DFT results

PBE+D3(BJ) run on WMoS4 (P-6m2), -2.4% uniaxial strain along [11-20] finished: strain energy per atom = 7.884 meV per atom, uniaxial stress (tension positive) = -6.088 GPa
DFT (PBEsol) run on C3Sn2Zn2 (R3m, No. 160) finished: E_form = 0.88 eV atom⁻¹
DFT (PBEsol) run on Ta (Im-3m) finished: second-order elastic constant C44 = 79.58 GPa; vs experiment: C44 = 82.6 GPa (cubic, single crystal, 298 K)
PBE+D3(BJ) run on InGaNAs (P3m1) finished: density of states within about 0.2 eV of the Fermi energy = 0.109 states/eV per atom
DFT (PBE) run on GeSb7 (R3m, No. 160) finished: volume per atom = 30.8 A^3/atom
DFT (PBE) run on chromium disilicide (CrSi2) (I4/mmm, No. 139) finished: arithmetic mean of the Voigt and Reuss shear moduli = 170.9 GPa, modulus of elasticity (Hill average) = 396.9 GPa, ΔE (vs. P6422 phase) = -12.85 meV per atom, ν (Hill average) = 0.161, polycrystalline longitudinal elastic wave velocity vl = 9.173 km/s, transverse acoustic velocity vT in polycrystalline form = 5.829 km/s; vs experiment: CrSi2 (P6222): shear modulus = 147 GPa, Young's modulus = 347 GPa, Poisson's ratio = 0.18
SevenNet-l3i5+D3(BJ) (machine-learned potential) run on BaSrTi2O6 (R3m) finished: E_form = -3.20 eV atom⁻¹
r²SCAN+D3(BJ)-ATM run on 2H-tungsten diselenide, -3.6% (0001) biaxial strain (remark: without LO-TO splitting) finished: highest Γ-point phonon frequency = 319 1/cm; vs experiment: unstrained WSe2 (P63/mmc): highest zone-centre phonon = 310 cm⁻¹ (resonant Raman scattering)
DFT (PBEsol) run on ordered CuIn0.5Ga0.5O2 (P-3m1, No. 164), +4.5% [11-20]/[1-100] shear strain finished: mean distance to the closest neighbouring atom = 1.893 angstrom, d_min(O–first shell) = 1.832 angstrom, maximum first-shell bond length around oxygen = 2.091 angstrom
DFT (PBEsol) run on AlIn5N6 (P31m, No. 157) finished: volume per atom = 14.5 A^3/atom
DFT (PBE) run on Be15Hf6Ni8 (Fm-3m) finished: maximum site-projected spin moment = 0.000 Bohr magnetons
revTPSS run on TiTaVSi6 (P2), +1% uniaxial strain along [010] finished: density of states within about 0.2 eV of the Fermi energy = 0.301 states/eV per atom
WC run on Al3As2Sb (P3m1) (remark: doubtful) finished: electron effective mass = 0.10 m_e
DFT (PBEsol) run on cadmium chloride (CdCl2), 2D slab finished: EA = 3.76 eV
MACE-MPA-0+D3(BJ) (machine-learned potential) run on MoSeTe (P-6m2, No. 187), under uniaxial strain of +2.25% in the [1-100] direction (remark: without LO-TO splitting) finished: highest Γ-point phonon frequency = 309 1/cm
DFT (r2SCAN) run on rock-salt yttrium bismuthide finished: bulk elastic modulus = 59 GPa